Calculated properties

We ran DFT-PBE on rock-salt BaSe (#225) and found that its cell volume per atom is 37.2 Å3/atom. In experiments on it, the volume is 35.94 Å³/atom (diffraction).

We ran DFT (LDA) on NbZrN (#156) and found that its average DOS within approximately ±0.2 eV of the Fermi level is 0.371 states/eV per atom and its mean Fermi speed is 3.269 10⁵ m/s.

We ran r2SCAN+D3(BJ) on zinc-blende GaN (#216) and found that its effective mass of electrons is 0.17 m0. Experimentally, it has an electron mass of 0.15 m_e (zincblende, band edge).

When rock-salt NaI is calculated with DFT-r2SCAN, the effective mass of electrons is 0.28 m0.

When half-Heusler RuNbSb (#216) is calculated with DFT-PBEsol, the cell volume per atom is 19.1 Å3/atom.

We ran HSE06@PBE on Na2HF (#123) and found that its calculated bandgap energy is 4.75 eV.

We ran DFT-PBEsol on Al2InN3 (#119) (-4.5% biaxial strain in the (001) plane) and found that its effective mass of electrons is 0.22 m0.

When Ge3Sn (#115) is calculated with DFT-PBEsol, the Debye temperature derived from elastic moduli is 288.3 K.

When fluorite-type SrF2 is calculated with PBEsol+D3, the cell volume per atom is 15.9 Å3/atom. When SrF2 (Fm-3m) is measured, the volume is 15.54 Å³/atom (diffraction).

When ZrTiNb2N4 (I-4m2) is calculated with DFT-r2SCAN, the cell volume per atom is 10.8 Å3/atom.

When hcp Cd (P63/mmc) (+4.5% shear strain between [0001] and [11-20]) is calculated with DFT-r2SCAN (remark: without LO-TO splitting), the ω_max(Γ) is 92 cm-1.

When Al2PSb (#115) (at 2 GPa) is calculated with DFT-PBE, the cell volume per atom is 24.4 Å3/atom.

When Lu (#194) (+1% uniaxial strain along [0001]) is calculated with PBE+SOC, the average DOS within approximately ±0.2 eV of the Fermi level is 1.649 states/eV per atom and the mean Fermi speed is 3.073 10⁵ m/s.

We ran PET-MAD-S 1.6 (machine-learned potential) on fluorite-type LaH2 (Fm-3m) and found that its formation energy per atom is -0.71 eV per atom. Measurements on it find a formation enthalpy of -49.7 kcal/mol (dissociation pressure).

We ran DFT-r2SCAN on cubic NaO4Cl (#216) and found that its mass per unit volume is 2.131 g cm⁻³, its average nearest-neighbour interatomic distance is 1.711 Å, its unit-cell edge length a is 7.253 Å and its mean distance d_avg of the 12 nearest atoms from the Na site is 3.031 Å. Measurements on NaO4Cl (F-43m) find a = 7.08 Å (cubic (H0_5), high-temperature phase, stable above 308 C). Measurements on NaO4Cl (orthorhombic, Cmcm) find a density of 2.5 g/cm³ (single crystal).

When BiRbS2 (#166) (on the lattice of KBiS2) is calculated with HSE06@PBE, the calculated bandgap energy is 1.99 eV. Experiment gives unstrained BiRbS2 (R-3m) a band gap of 1.36 eV (300 K, thermal gap).